Simulation summary

| formula | symmetry | system | experiment | theory | remark | result |
|---|---|---|---|---|---|---|
| BP | - | sheet | - | RPBE | - | lowest zone-centre optic mode frequency (negative when imaginary) 288.6 cm^-1 |
| TiHfEu₂O₆ | Fm3̄m | - | - | PBE+U | - | magnetic moment 1.4 μB per atom |
| DyFe4C4 | P42/n | - | - | GGA-PBE | - | cell volume per atom 10 A^3/atom |
| alpha-SnSe | Pnma | +2.25% shear strain between [001] and [100] | unstrained SnSe (Pnma): band gap = 0.9 eV (approximate) | GW (G0W0@PBE) | - | calculated Eg 0.8 eV |
| Ge₃Zn₅O₈ | Pm | - | - | GGA-PBEsol | doubtful: it includes the strain energy of another functional's geometry | E_form -1.3 eV/atom |
| ZrCs₂F₄Br₂ | P4/mmm | uniaxial strain ∥ [001]: +2% | - | GGA-PBE | - | cell volume per atom 29 A^3/atom |
| Sn₂CuAu | P3̄m1 | - | - | GGA-PBE | - | elastic stiffness coefficient c13 53.91 GPa; elastic stiffness coefficient c33 138.4 GPa; elastic stiffness coefficient c44 38.69 GPa |
| Ni₃Mn | P4/mmm | - | Ni3Mn (Cu3Au type, Pm-3m): saturation moment per atom = 1.1 μB (0 K, ordered) | GGA-PBEsol | - | magnetic moment 0.7 μB per atom |
| Sn₂NiCo₂S₂ | C2/m | uniaxial strain ∥ [001]: +1% | - | GGA-PBEsol | - | cell volume per atom 15 A^3/atom |
| Mo₃WO₁₂ | Pm | - | - | rVV10 | - | unit-cell parameter a 3.907 angstrom; b 3.731 angstrom; cell parameter along the c axis 14.15 angstrom; volumetric mass density 5.342 g/cm³; mean nearest-neighbour (NN) spacing 1.784 angstrom; angle β between the conventional lattice vectors a and c 90.08 degrees |
| Ni₄PtCoFe₄ | Pm | +4.5% isotropic strain within the (001) plane | - | GGA-PBE | - | longest Ni bond length in the first coordination shell 2.710 angstrom; strain along the (001) plane normal -3.099 % |
| ScNaTe₂ | I4/mcm | - | ScNaTe2 (R-3m): band gap = 1.2 eV (powder, optical absorption) | GGA-PBE | - | calculated Eg 0.9 eV |
| Cd5S3Se2 | R3m | - | - | vdW-DF2 | - | electron effective mass m* 0.05 m₀ |
| Ti₄ZrN₅ | I4/m | uniaxial strain ∥ [100]: -3% | - | GFN1-xTB (tight binding) | - | energy relative to the unstrained structure 8.543 meV per atom; stress along the uniaxial loading direction (positive for tension) -10.09 GPa |
| CdInAlO4 | R3m | - | - | GGA-PBE | - | elastic stiffness coefficient c13 114.9 GPa; elastic stiffness coefficient c33 267.2 GPa; elastic stiffness coefficient c44 26.84 GPa; ν_VRH 0.377; longitudinal sound velocity vl (polycrystalline) 5.799 km s⁻¹; shear sound speed (polycrystalline) 2.581 km s⁻¹ |
| ZrS₂ | - | two-dimensional crystal, +4.8% in-plane uniaxial strain perpendicular to the shortest lattice vector | - | revPBE | - | energy relative to the unstrained structure 18.91 meV per atom; uniaxial membrane stress (negative in compression) 3.082 N/m |